DFT results

Compound & Symmetry & Method & Average volume per atom [Å³ per atom] & lab value \\
\hline
AlAg5 & P-62m, no. 189 & DFT-r2SCAN & 16.8 & - \\
SnMoO4 & Pnma & DFT-r2SCAN & 17.7 & - \\
Au5Ba & P6/mmm, no. 191 & DFT-r2SCAN & 22.2 & volume 21.23 Å³/atom (diffraction) \\
HgNa2SiO4 & Pc, no. 7 & HSEsol & 13.7 & - \\
Ni6NbZr & Cmmm, no. 65 & DFT-PBEsol & 12.3 & - \\
Al2Ga2Ge9SiO26 & P-1, no. 2 & r2SCAN+rVV10 & 9.1 & - \\
PtPdCd2Sm4O12 & R3, no. 146 & DFT-r2SCAN & 13.5 & - \\
Re5GeB2 & I4/mcm, no. 140 & DFT-r2SCAN & 12.4 & - \\
Bi2PtO4 & P-1 & r2SCAN+D4 & 14.9 & - \\
Sc3Li2RbO6 & P63/mmc, no. 194 & r2SCAN+rVV10 & 11.4 & - \\
ZrN2 & I4/mcm & DFT-r2SCAN & 10.0 & - \\
SnZrSe3 & R-3, no. 148 & rev-vdW-DF2 & 27.7 & - \\
PdAlGe2Ir2Te3 & P21/c, no. 14 & r2SCAN+rVV10 & 20.4 & - \\
La4In2Se7 & P21/m & r2SCAN+rVV10 & 31.6 & - \\
CdGeN2 & I-42d, no. 122 & HSEsol & 12.7 & - \\
TcWTaC2N & Amm2, no. 38 & DFT-r2SCAN & 10.3 & - \\
RhYGeO5 & Pbam, no. 55 & DFT-r2SCAN & 11.3 & - \\
MgYLaTeSe3 & Pnma, no. 62 & DFT-r2SCAN & 30.2 & - \\
CsOCN & Ima2, no. 46 & DFT-r2SCAN & 21.3 & - \\
CrB-type LaGa & Cmcm & DFT-r2SCAN & 28.0 & - \\
CaSn2O5 & Cmcm & DFT-HSE06 & 14.2 & - \\
Cu2AcSi2 & I4/mmm, no. 139 & DFT-r2SCAN & 18.1 & - \\
LiHF2 & R-3m, no. 166 & DFT-r2SCAN & 8.3 & - \\
Zn2CdO3 & Cmc21, no. 36 & DFT-r2SCAN & 13.1 & - \\
Cs16Li16Co7O28(SO4) & P1 & r2SCAN+U & 16.6 & - \\
BeCO3 & P3121 & r2SCAN+rVV10 & 8.6 & - \\
Co3Ge & P63/mmc, no. 194 & DFT-r2SCAN & 11.3 & - \\
MgZnAlO2(BO3) & Pmc21 & DFT-r2SCAN & 9.0 & - \\
CaB2O4(I) & - & DFT-PBEsol & 10.9 & volume 10.98 Å³/atom (diffraction) \\
Sc2Ge3Cl12 & P31m, no. 157 & r2SCAN+rVV10 & 26.5 & - \\
Pt7NiY6 & R-3, no. 148 & DFT-r2SCAN & 20.2 & - \\
Au7Pt & Fm-3m, no. 225 & DFT-r2SCAN & 17.2 & - \\